Sc<sub>4</sub>RhIn<sub>3</sub> (P4/mmm, no. 123) | revTPSS | V/N: 20.4 Å³ per atom
TaNi (Cmcm, no. 63) | r2SCAN meta-GGA | V/N: 14.3 Å³ per atom
Rh<sub>2</sub>Ge (Pnma, no. 62) | r2SCAN meta-GGA | V/N: 13.9 Å³ per atom [experiment: volume 13.73 Å³/atom (diffraction)]
Ba<sub>2</sub>ScInO<sub>5</sub> (Ima2, no. 46) | r2SCAN meta-GGA | V/N: 16.5 Å³ per atom
SrTh<sub>31</sub> (Pm-3m, no. 221) | r2SCAN meta-GGA | V/N: 32.5 Å³ per atom
FeCo<sub>5</sub> (P-62m, no. 189) | r2SCAN meta-GGA | V/N: 10.9 Å³ per atom
HgZn<sub>7</sub>Sn<sub>8</sub>As<sub>16</sub> (I-4, no. 82) | HSEsol | V/N: 25.1 Å³ per atom
NaHf<sub>3</sub>N<sub>4</sub> (C2/m, no. 12) | r2SCAN meta-GGA | V/N: 11.8 Å³ per atom
La<sub>3</sub>ScO (Pm-3m, no. 221) | r2SCAN+rVV10 | V/N: 26.6 Å³ per atom
CaLaAlO<sub>4</sub> (I4mm, no. 107) | HSEsol | V/N: 11.8 Å³ per atom
LaScCu4 (P6/mmm, no. 191) | r2SCAN+rVV10 | V/N: 17.7 Å³ per atom
Cu<sub>2</sub>GaBO<sub>4</sub> (I-4, no. 82) | r2SCAN meta-GGA | V/N: 9.8 Å³ per atom
HfTiZnN (Cmcm, no. 63) | r2SCAN meta-GGA | V/N: 13.6 Å³ per atom
Cu<sub>2</sub>ZnSiSe<sub>3</sub>S (Cm, no. 8) | r2SCAN+rVV10 | V/N: 20.0 Å³ per atom
Sr<sub>16</sub>RhV<sub>7</sub>O<sub>32</sub> (P4/mmm, no. 123) | r2SCAN+U | V/N: 13.3 Å³ per atom
Ag<sub>2</sub>Hf(PO<sub>4</sub>)<sub>2</sub> (P-3, no. 147) | r2SCANh | V/N: 14.1 Å³ per atom
ThFe<sub>2</sub>SiC (Cmcm, no. 63), NSP calculation | r2SCAN+rVV10 | V/N: 13.8 Å³ per atom
Sc3SiSe2 (C2/c) | r2SCAN+rVV10 | V/N: 20.3 Å³ per atom
MgZnTi2O6 (R3) | r2SCAN meta-GGA | V/N: 10.3 Å³ per atom
Y<sub>3</sub>In<sub>5</sub>O<sub>12</sub> (Ia-3d, no. 230) | HSE06 hybrid DFT | V/N: 13.7 Å³ per atom
Ce<sub>2</sub>CoCuGe<sub>4</sub> (Amm2, no. 38) | r2SCAN+rVV10 | V/N: 18.7 Å³ per atom
ZnAlSbTe (Pmn2<sub>1</sub>, no. 31) | r2SCAN+rVV10 | V/N: 28.7 Å³ per atom
Ca7MgSc16Se32 (C2/m), no spin | HSEsol | V/N: 24.4 Å³ per atom
BaCa<sub>26</sub>O<sub>27</sub> (Fm-3m, no. 225) | r2SCAN0 | V/N: 13.9 Å³ per atom
Ca<sub>11</sub>Bi<sub>10</sub> (I4/mmm, no. 139) | r2SCAN+rVV10 | V/N: 31.4 Å³ per atom
YNiBiO (P4/nmm, no. 129) | r2SCAN meta-GGA | V/N: 18.9 Å³ per atom
Ce<sub>2</sub>Ta<sub>3</sub>O<sub>8</sub>Se<sub>2</sub> (Pnnm, no. 58) | r2SCAN meta-GGA | V/N: 15.1 Å³ per atom
MgMn9Co8Al18 (C2/m) | r2SCAN meta-GGA | V/N: 12.8 Å³ per atom
Na<sub>5</sub>GaGe<sub>2</sub> (P2<sub>1</sub>/m, no. 11) | r2SCAN meta-GGA | V/N: 26.1 Å³ per atom
RbYZnS<sub>3</sub> (Cmcm, no. 63) | r2SCAN+rVV10 | V/N: 25.2 Å³ per atom
KCu<sub>7</sub>P<sub>8</sub>N<sub>16</sub> (I-4, no. 82), NSP calculation | B3LYP | V/N: 10.3 Å³ per atom
Rb<sub>3</sub>KO<sub>2</sub> (C2/m, no. 12) | r2SCAN meta-GGA | V/N: 24.7 Å³ per atom